Simulation summary

compound & space group & case & method & remark & computed electronic band gap [eV] & measured \\
\hline
HfSi₂C₃ & Cmc2₁ & (110) slab, 9.9-Å-thick slab & HSEsol & - & 1.41 & - \\
Ge₂ScSbTe₅ & Cm & (010) slab, 11.9-Å-thick slab & GGA-PBEsol & - & 0.81 & - \\
cubic aluminum arsenide & - & (110) slab, 4.1-Å-thick slab & HSE06 & - & 2.66 & bulk AlAs (zincblende, F-43m): band gap = 2.15 eV (300 K, indirect) \\
Rb2PtI6 & Fm-3m & (111) surface, 12.9 Å film & r²SCAN & - & 0.87 & bulk Rb2PtI6 (Fm-3m): band gap = 1.33 eV (powder) \\
lutetium indium nitride (Lu₂In₃N₅) & Immm & - & LDA & - & 0.19 & - \\
ordered AlTe₀.₂₅Se₀.₃₇₅S₀.₃₇₅ & Cm & nanosheet, thickness of 2 layers & r2SCAN+D3(BJ) & - & 1.62 & - \\
thorium cobalt silicide (ThCoSi₃) & I4mm & - & r2SCAN+rVV10 & - & 0.00 & - \\
Sr₃ZrHfSnO₉ & Amm2 & - & GGA-PBEsol & - & 3.92 & - \\
MgZnO2 & Pmc21 & (010) surface, 22.4 Å film & HSE06@PBE & - & 3.45 & MgZnO2 (alloy, P63mc): band gap = 4.5 eV (film) \\
zinc silicon nitride & R3m & - & LDA & - & 0.78 & - \\
molybdenum mononitride & P6₃/mmc & - & vdW-DF-cx & - & 0.00 & MoN (phase not stated): band gap = 0 eV (a metal, no gap) \\
SnGe3Si8 & C2 & - & HSE06@PBE & - & 0.96 & - \\
scandium copper gold silicide (Sc₃Cu₂AuSi₃) & Amm2 & - & GGA-PBEsol & - & 0.00 & - \\
barium silver arsenide (BaAgAs) & P6₃/mmc & (11-20) slab, 9.0-Å-thick slab & GGA-PBE & - & 0.42 & - \\
magnesium acetylide & I4/mmm & (001) slab, 16.9-Å-thick slab & HSE06@PBE & - & 3.21 & - \\
copper & - & slab model of the (001) surface, thickness ~7 Å, Sn replacing the outermost Cu atoms & r2SCAN+D3(BJ) & - & 0.00 & - \\
ordered AlAs₀.₅Sb₀.₅ & Cm & - & optB88-vdW & - & 0.48 & - \\
ZrSnS₂Se₂ & Pm & nanosheet, thickness of 3 layers & HSE06 & doubtful: so small a gap may close between the k-points & 0.06 & - \\
AlV intermetallic & P-6m2 & (11-20) slab, 5.5-Å-thick slab & GGA-PBE & - & 0.00 & - \\
PbGe₃TeSe₃ & Cm & - & GGA-PBE & - & 0.35 & - \\
ThGe2 & - & (001) film, about 10 Å thick, with Hf for the outermost Th & r²SCAN & - & 0.00 & - \\
germanium & P6₃/mmc & (0001) slab, 12.0-Å-thick slab & vdW-DF2 & - & 0.00 & - \\
ordered LiTa₀.₅Nb₀.₅O₃ & R-3 & (11-20) slab, 10.3-Å-thick slab & GGA-PBEsol & doubtful: the cells may differ in a second way, such as a distortion that only some of them made, so their differences needn't come from the stated change & 3.12 & - \\
wurtzite aluminum nitride & - & - & PBE+D3(BJ) & - & 4.15 & band gap = 6.2 eV (wurtzite, 300 K, direct) \\